compound  space group  case  theory  remark  result  experiment
rubidium rhenium oxide (RbReO₄)  I4₁/a, tetragonal  (112) facet  r2SCAN+rVV10  -  surface energy 0.29 J/m²  -
lutetium carbide (Lu₂C)  P3̄m1, trigonal  -  r2SCAN+D4  -  formation energy -0.45 eV per atom  -
V₇CH₃Se₁₄  P3, trigonal  -  r2SCAN+rVV10  -  exfoliation energy 13.4 meV/Å²  -
Cu11Mg2BeInSn5Te20  I-4  -  r2SCAN+rVV10  -  states at Fermi level 0.02 per eV per atom  -
zirconium oxide (Zr₃₆O₃₇)  Amm2, orthorhombic  (001) facet  r²SCAN  -  surface energy 1.78 J/m²  -
W₇Mo intermetallic  Im3̄m, cubic  -  r²SCAN  -  bulk modulus 313 GPa  -
cesium rubidium aluminum telluride (CsRbAl₂Te₄)  C2/c, monoclinic  -  HSE  -  calculated band gap 2.86 eV  -
BaNaO₆ScW  F4̄3m, cubic  -  r²SCAN  -  density 6.17 g/cm³; energy above competing phases 28 meV/atom; cohesive energy 6.16 eV/atom  -
magnesium zinc manganese oxide (MgZnMnO₄)  P4₁22, tetragonal  -  r2SCAN+U  -  formation energy -2.24 eV per atom  -
Ti2WO  P4/nmm  (112) surface  r²SCAN  perhaps lowered by a distortion  surface energy 2.55 J/m²  -
L10 PtZn(101) surface  P4/mmm, tetragonal  -  RPBE  -  adsorption energy of H by RPBE -0.26 eV  -
AgH₄O₄Rb  C2/m, monoclinic  -  r2SCAN+rVV10  -  volume 11.4 Å³ per atom  -
GeHf₂PbTe₂  P6₃/mmc, hexagonal  -  r2SCAN+rVV10  -  formation energy -0.66 eV per atom  -
calcium vanadium oxide (CaV₄O₉)  P4/n, tetragonal  -  r2SCAN+U  -  volume 12.3 Å³ per atom  volume 12.42 Å³/atom (diffraction)
FrAc2SbTe2  P-3m1  -  r2SCAN+D4  -  shear modulus 18 GPa; Young's modulus 46 GPa  -
MgZn2CrN4  I-42m  -  r²SCAN  -  net magnetic moment 0.00 μB per atom  -
CsPa3O2N4  P-3m1  -  r²SCAN  -  shear modulus 52 GPa; Young's modulus 137 GPa  -
Pt63Bi  Fm-3m  -  r²SCAN  -  shear modulus 54 GPa; Young's modulus 152 GPa  -
sodium tantalum oxide (Na₃TaO₄)  Pmn2₁, orthorhombic  He in an interstitial position  r²SCAN  -  change of the cell's net moment with one He atom added 0.00 μB  -
ZnAl2SnP4  I-4  interstitial H  SCAN  in a cell of 16 atoms, may include the filling of a band  binding energy of one added H atom -1.59 eV  -
potassium bismuth telluride (KBiTe₂)  Fd3̄m, cubic  -  HSE  -  calculated band gap 1.83 eV  -
Nb₉Rh₂₆Pd₉ intermetallic  Cm, monoclinic  (001) facet  r²SCAN  on the first side of (001), next to Pd  barrier to splitting gaseous H2O in r2SCAN 0.90 eV; barrier to splitting adsorbed H2O in r2SCAN 1.28 eV; transition-state energy for splitting H2O in r2SCAN 0.9 eV; energy of H2O's fragments side by side in r2SCAN 0.23 eV  -
S₁₅Sc₁₄Se₆  P2₁/m, monoclinic  -  r2SCAN+rVV10  -  shear modulus 41 GPa; Young's modulus 101 GPa  -
Lu2Sc2O4(OH)2Se  R-3m  -  vdW-DF-cx  -  volume 12.2 Å³ per atom  -